DFT results

Calculations on orthorhombic FeNiB in Fmmm, #69 with DFT (PBEsol) yield an average volume per atom of 9 Å^3/atom.
With DFT (PBE), we obtain for hexagonal OsSi in P63/mmc, #194 (started as wurtzite) an average volume per atom of 18 Å^3/atom. Experiment gives OsSi (P213) a volume of 13.22 Å³/atom (diffraction).
With CHGNet 0.3.0 (machine-learned potential), we obtain for hexagonal TaCrC2 in P-6m2, #187 (at 5 GPa) an average volume per atom of 11 Å^3/atom.
With MACE-MPA-0+D3(BJ) (machine-learned potential), we obtain for rhombohedral CdInAlO4 in R3m, #160 (at 4.5 GPa) an average volume per atom of 12 Å^3/atom.
Calculations on trigonal CdZnTe2 in P3m1, #156 with DFT (PBEsol) yield an average volume per atom of 31 Å^3/atom.
Calculations on monoclinic InGaAl2Se6 in Cm, #8 (+2.4% biaxial strain in the (001) plane) with PET-MAD-S 1.6+D3(BJ) (machine-learned potential) yield an average volume per atom of 28 Å^3/atom.
With DFT (PBEsol), we obtain for GeSi2 in Cm (-1% uniaxial strain along [100]) an average volume per atom of 21 Å^3/atom.
Calculations on GaB6As5Sb2 in R3m with DFT (PBEsol) yield an average volume per atom of 16 Å^3/atom.
Calculations on tetragonal Zr2TiSiO8 in I-4m2, #119 with DFT (PBE) yield an average volume per atom of 12 Å^3/atom.
Calculations on monoclinic TaNb3C4 in C2/m, #12 (at 1.5 GPa) with DFT (PBE) yield an average volume per atom of 11 Å^3/atom.
Calculations on orthorhombic Pb3SeO6 in Cmcm, #63 with r²SCAN+rVV10 yield an average volume per atom of 19 Å^3/atom.
Calculations on pilsenite (Bi4Te3) in R-3m, #166 with rVV10 yield an average volume per atom of 36 Å^3/atom. Measurements on it find a volume of 34.22 Å³/atom (diffraction).
Calculations on monoclinic TiTaWN3 in Pm, #6 (at 1.5 GPa) with DFT (r2SCAN) yield an average volume per atom of 10 Å^3/atom.
With MACE-MPA-0 (machine-learned potential), we obtain for cubic CaNbO3 an average volume per atom of 13 Å^3/atom.
Calculations on zinc-blende InP (-3% biaxial strain in the (001) plane) with SevenNet-0 (machine-learned potential) yield an average volume per atom of 25 Å^3/atom. Experimentally, unstrained InP (F-43m) has a volume of 25.41 Å³/atom (diffraction).
Calculations on rutile GeO2 in P42/mnm, #136 (-1% biaxial strain in the (001) plane) with CHGNet 0.3.0 (machine-learned potential) yield an average volume per atom of 10 Å^3/atom. In experiments on unstrained GeO2 (P42/mnm), the volume is 9.23 Å³/atom (diffraction).
With DFT (PBE), we obtain for Au5PdSn2 in Pmm2 an average volume per atom of 19 Å^3/atom.
With PET-MAD-S 1.6 (machine-learned potential), we obtain for rhombohedral SnSi6Ge7 in R3m, #160 an average volume per atom of 22 Å^3/atom.
With rev-vdW-DF2, we obtain for monoclinic Ge4SSeTe2 in Cm, #8 an average volume per atom of 25 Å^3/atom.
Calculations on trigonal Cd2SeTe in P3m1, #156 with LAK yield an average volume per atom of 34 Å^3/atom.
With DFT (r2SCAN), we obtain for Bi2RuAlO6 in P4/mmm an average volume per atom of 11 Å^3/atom.
With PET-OMAD-S (machine-learned potential), we obtain for monoclinic Ti4NbN5 in C2/m, #12 (+2.25% biaxial strain in the (100) plane) an average volume per atom of 10 Å^3/atom.
With DFT (PBEsol), we obtain for cubic SrSi2 an average volume per atom of 23 Å^3/atom. When it is measured, the volume is 23.04 Å³/atom (diffraction).
With DFT (r2SCAN), we obtain for trigonal ZrV5CN5 in P3m1, #156 an average volume per atom of 9 Å^3/atom.
Calculations on rhombohedral Li2TaNbO6 in R3, #146 (R3 order with 12% unlike pairs) with DFT (PBE) yield an average volume per atom of 12 Å^3/atom.
Calculations on hexagonal MnHfSi in P63/mmc, #194 with MACE-MPA-0 (machine-learned potential) yield an average volume per atom of 15 Å^3/atom.
With DFT (PBE), we obtain for HfGe in P-3m1 an average volume per atom of 20 Å^3/atom.
Calculations on tetragonal LiInSe2 in I4/mcm, #140 with DFT (LDA) yield an average volume per atom of 22 Å^3/atom.
Calculations on Cd3S2Se in P3m1 (+1.5% biaxial strain in the (0001) plane) with DFT (PBE) yield an average volume per atom of 28 Å^3/atom.
With rigid-ion Morse (force field), we obtain for monoclinic SiGeO4 in P21/c, #14 (+1.5% biaxial strain in the (001) plane) an average volume per atom of 9 Å^3/atom.
With DFT (r2SCAN), we obtain for monoclinic HfGeSi2O8 in C2/m, #12 an average volume per atom of 9 Å^3/atom.
With r²SCAN+SOC, we obtain for cubic KBiZr2O6 in Fm-3m, #225 an average volume per atom of 14 Å^3/atom.